Simulation summary

In experiments on Y5Si3 (P63/mcm), a = 8.403, c = 6.303 Å.
Q: What does revTPSS give for Mn5Si3-type Y₅Si₃?
A: The lattice constant a is 8.425 angstrom and the length of lattice vector c is 6.324 angstrom.

As measured, CdS (P63mc) has a = 4.136, c = 6.713 Å (hexagonal).
Q: What does vdW-DF2 give for wurtzite CdS (P6₃mc, No. 186)?
A: The lattice constant a is 4.293 angstrom and the length of lattice vector c is 7.006 angstrom.

In experiments on LaP (Fm-3m), a = 6.035 Å (B1).
Q: What does LDA give for rocksalt LaP (Fm3̄m, No. 225)?
A: The lattice constant a is 5.939 angstrom.

In the lab, SrH2 (Pnma) shows a = 6.382, b = 3.874, c = 7.322 Å (powder X-ray diffraction, on the paper's own axes).
Q: What does revTPSS give for orthorhombic SrH₂?
A: The lattice constant a is 6.310 angstrom, the lattice constant b is 3.836 angstrom and the length of lattice vector c is 7.265 angstrom.

Measurements on KZnF3 (Pm-3m) find a = 4.055 Å.
Q: What does AM05 give for perovskite KZnF₃ (Pm3̄m, No. 221)?
A: The lattice constant a is 4.077 angstrom.

Task: estimate the LDA result for ZrPt (Cmcm, No. 63).
Answer: lattice constant a 3.380 angstrom, lattice constant b 10.234 angstrom and length of lattice vector c 4.236 angstrom

Experimentally, Ba (Im-3m) has a = 5.02 Å (bcc, 298 K).
Q: What does r²SCANh give for Ba (Im3̄m, No. 229)?
A: The lattice constant a is 5.107 angstrom.

Q: What does r²SCAN+U+rVV10 give for FeTe2O5Br (P21/c)?
A: The lattice constant a is 13.394 angstrom, the lattice constant b is 6.596 angstrom, the length of lattice vector c is 14.221 angstrom and the beta is 108.27 °.

When MgCr2O4 (Cmcm) is measured, a = 2.851, b = 9.489, c = 9.679 Å (powder, X-ray diffraction, on the paper's own axes).
Q: What does r²SCAN+U give for CaTi2O4-type MgCr₂O₄?
A: The lattice constant a is 2.839 angstrom, the lattice constant b is 9.535 angstrom and the length of lattice vector c is 9.691 angstrom.

In experiments on Cd3P2 (P42/nmc), a = 8.746 Å (tetragonal, 300 K).
Q: What does PBE0 give for alpha-Cd3P2 (P42/nmc)?
A: The lattice constant a is 8.790 angstrom and the length of lattice vector c is 12.347 angstrom.

Task: estimate the r²SCAN+D3 result for TeCl₄ (C2/c, No. 15).
Answer: lattice constant a 16.868 angstrom, lattice constant b 10.472 angstrom, length of lattice vector c 15.071 angstrom and beta 116.79 °

Experimentally, BaZrS3 (Pnma) has a = 7.064, b = 9.984, c = 7.022 Å (powder X-ray diffraction, on the paper's own axes).
Task: estimate the LDA result for perovskite BaZrS₃ (Pnma, No. 62).
Answer: lattice constant a 7.023 angstrom, lattice constant b 9.836 angstrom and length of lattice vector c 6.855 angstrom

Experimentally, Ba4Ru3O10 (Cmce) has a = 5.767, b = 13.245, c = 13.064 Å (10 K, neutron powder diffraction, on the paper's own axes).
Task: estimate the PBE+D3 result for Ba₄Ru₃O₁₀ (Cmce, No. 64).
Answer: lattice constant a 5.762 angstrom, lattice constant b 13.248 angstrom and length of lattice vector c 13.093 angstrom

When OsP2 (Pnnm) is measured, a = 5.084, b = 5.874, c = 2.904 Å (120 K, diffraction, on the paper's own axes).
Q: What does HSE06 give for marcasite-type OsP2 (Pnnm)?
A: The lattice constant a is 5.078 angstrom, the lattice constant b is 5.887 angstrom and the length of lattice vector c is 2.912 angstrom.

Task: estimate the PBE result for Lu₅Sn₃ (P6₃/mcm, No. 193).
Answer: lattice constant a 8.772 angstrom and length of lattice vector c 6.389 angstrom

Experiment gives Tm2ZnS4 (Pnma) a = 13.308, b = 7.769, c = 6.285 Å (diffraction, on the paper's own axes).
Task: estimate the PBE result for olivine Tm₂ZnS₄.
Answer: lattice constant a 13.389 angstrom, lattice constant b 7.794 angstrom and length of lattice vector c 6.289 angstrom

When HfAl3 (I4/mmm) is measured, a = 3.99, c = 17.15 Å (X-ray diffraction).
Q: What does revTPSS give for D023 HfAl₃ (I4/mmm, No. 139)?
A: The lattice constant a is 3.969 angstrom and the length of lattice vector c is 17.038 angstrom.

Measurements on AuI (P42/ncm) find a = 4.35 Å (AuI type, tetragonal).
Q: What does r²SCAN+D3 give for AuI (P4₂/ncm, No. 138)?
A: The lattice constant a is 4.289 angstrom and the length of lattice vector c is 14.053 angstrom.

Q: What does r2SCAN give for Cs₂ZnGe₃S₈ (P2₁/c, No. 14) (remark: it relaxed far from the starting structure)?
A: The lattice constant a is 7.312 angstrom, the lattice constant b is 17.076 angstrom, the length of lattice vector c is 15.636 angstrom and the beta is 124.28 °.

In the lab, Cs2HgSn3S8 (P212121) shows a = 7.667, b = 12.341, c = 17.901 Å (293 K, diffraction, on the paper's own axes).
Task: estimate the AM05 result for Cs₂HgSn₃S₈ (P2₁2₁2₁, No. 19) (remark: it relaxed far from the starting structure).
Answer: lattice constant a 7.810 angstrom, lattice constant b 13.552 angstrom and length of lattice vector c 18.086 angstrom

In the lab, VNi3 (I4/mmm) shows a = 3.54, c = 7.22 Å (D0_22).
Task: estimate the r²SCAN+rVV10 result for D022 VNi₃ (I4/mmm, No. 139).
Answer: lattice constant a 3.479 angstrom and length of lattice vector c 7.109 angstrom

Experiment gives NdAlGe (I41md) a = 4.226, c = 14.604 Å (tetragonal LaPtSi type, 20 K, neutron powder diffraction).
Task: estimate the vdW-DF2 result for NdAlGe (I41md).
Answer: lattice constant a 4.404 angstrom and length of lattice vector c 14.901 angstrom

Task: estimate the r2SCAN result for tremolite Ca₂Mg₅Si₈O₂₂(OH)₂.
Answer: lattice constant a 9.849 angstrom, lattice constant b 18.033 angstrom, length of lattice vector c 5.280 angstrom and beta 104.69 °

In the lab, VN (Fm-3m) shows a = 4.126 Å (cubic face-centred (γ), X-ray diffraction).
Q: What does vdW-DF2 give for rocksalt VN (Fm3̄m, No. 225)?
A: The lattice constant a is 4.227 angstrom.

In experiments on Sn2P2Se6 (P21/c), a = 6.808, b = 7.682, c = 11.667 Å (single crystal, 293 K, single-crystal X-ray diffraction, on the paper's own axes).
Q: What does HSE06 give for Sn2P2Se6 (P21/c)?
A: The lattice constant a is 6.872 angstrom, the lattice constant b is 7.970 angstrom, the length of lattice vector c is 11.973 angstrom and the beta is 124.40 °.

In experiments on AgInSe2 (I-42d), a = 6.104, c = 11.714 Å (powder, X-ray diffraction).
Task: estimate the PBE result for chalcopyrite AgInSe₂ (I4̄2d, No. 122).
Answer: lattice constant a 6.195 angstrom and length of lattice vector c 12.067 angstrom

Experimentally, Ni2P (P-62m) has a = 5.865, c = 3.387 Å (Guinier X-ray powder diffraction).
Task: estimate the r²SCAN-L result for transjordanite (Ni₂P).
Answer: lattice constant a 5.862 angstrom and length of lattice vector c 3.374 angstrom

Experimentally, NbN (Fm-3m) has a = 4.385 Å (cubic, combustion-synthesized powder).
Q: What does optB88-vdW give for NbN (Fm-3m)?
A: The lattice constant a is 4.426 angstrom.

When ZrRu (Pm-3m) is measured, a = 3.253 Å (diffraction).
Task: estimate the PBE+D3 result for B2 ZrRu (Pm-3m).
Answer: lattice constant a 3.236 angstrom

Experiment gives VCo3 (P63/mmc) a = 5.032, c = 12.27 Å (diffraction).
Task: estimate the vdW-DF2 result for VCo3 (P63/mmc).
Answer: lattice constant a 5.081 angstrom and length of lattice vector c 12.378 angstrom

When K3YF6 (P21/c) is measured, a = 6.338, b = 6.543 Å (single crystal, single-crystal X-ray diffraction, on the paper's own axes).
Q: What does r²SCAN0 give for K₃YF₆ (P2₁/c, No. 14)?
A: The lattice constant a is 6.274 angstrom, the lattice constant b is 6.543 angstrom, the length of lattice vector c is 10.797 angstrom and the beta is 124.20 °.

Experimentally, La2S3 (Pnma) has a = 7.66, b = 4.22, c = 15.95 Å (diffraction, on the paper's own axes).
Task: estimate the rev-vdW-DF2 result for α-La₂S₃.
Answer: lattice constant a 7.558 angstrom, lattice constant b 4.142 angstrom and length of lattice vector c 15.777 angstrom